LiYMo2O8 (P-1): calculated and measured properties

### Volume
| source | value | notes |
|---|---|---|
| HSE06 | 13.14 Å³/atom | calculated |
| r²SCAN | 12.96 Å³/atom | calculated |
| experiment | 13.00 Å³/atom | diffraction |